Calculated properties

With DFT (r2SCAN), we obtain for double perovskite NbHoSr<sub>2</sub>O<sub>6</sub> (T = 600 K) a cubic forces at classical thermal displacements percent of harmonic of 21, a four phonon percent of heat carrying phonons scattering of 19 and a tunnelling percent of conductivity of 38.
Calculations on MoCrO<sub>3</sub> (R-3) with r2SCAN+U (remark: without LO-TO splitting) yield a highest zone-center phonon frequency of 670 cm⁻¹.
Calculations on sodium cyanamide (C2/m) with DFT (r2SCAN) yield an electron Frohlich coupling of 3.11, an electron polaron binding of 157 meV, an electron polaron mass of 1.3 m_e, a hole Frohlich coupling of 6.25 and a mean longitudinal polar phonon of 48 meV.
Calculations on RhAlBiO<sub>6</sub> (P-31c) with DFT (r2SCAN) yield a mean phonon frequency of 382 cm-1, a Debye temperature of the mean phonon frequency of 733 K, a widest phonon gap of 57 cm-1, a zero point energy of 71.0 meV/atom and an isochoric specific heat at 298 K of 0.383 J/(g K).
Calculations on monoclinic FeNbO4 (P2/c) (at 600 K) with r2SCAN+U yield a lattice thermal conductivity within one 100 nm grain (a) of 3.7 W/(m K), a lattice thermal conductivity within one 100 nm grain (b) of 2.5 W/(m K) and a lattice thermal conductivity within one 100 nm grain (c) of 4.3 W/(m K).
Calculations on conduction electrons in NH<sub>4</sub>AgMoS<sub>4</sub> (I-4) with r2SCAN + spin-orbit coupling (remark: The undoped crystal's own electrons and holes change the coefficient by 10 μV/K or more up to 10¹⁸ per cm³ at 900 K, and the second set's often at heavier doping and lower temperature too. Those values hang on the gap, and on giving electrons and holes the same relaxation time. r2SCAN usually makes a gap too narrow. HSE06 gives these bands a gap of 2.02 eV) yield a highest power factor over relaxation time (300 K) of 8.9 ×10¹⁰ W/(m K² s), a highest power factor over relaxation time (600 K) of 24 ×10¹⁰ W/(m K² s) and a highest power factor over relaxation time (900 K) of 31 ×10¹⁰ W/(m K² s).
Experiment gives SrPd2As2 (I4/mmm) a resistivity of 20 μΩ cm (in the basal plane, 300 K, four-probe ac). With DFT (r2SCAN), we obtain for SrPd2As2 (I4/mmm) a resistivity at 300 K of 30.0 μΩ cm.
Calculations on holes in ordered W<sub>0.5</sub>Mo<sub>0.5</sub>Se<sub>2</sub> (P-3m1) with HSE06 + spin-orbit coupling yield a Seebeck coefficient at 600 K (doping 1e+18 per cm³) of 584 μV/K, a Seebeck coefficient at 600 K (doping 1e+19 per cm³) of 386 μV/K, a Seebeck coefficient at 600 K (doping 1e+20 per cm³) of 190 μV/K and a Seebeck coefficient at 600 K (doping 1e+21 per cm³) of 60 μV/K.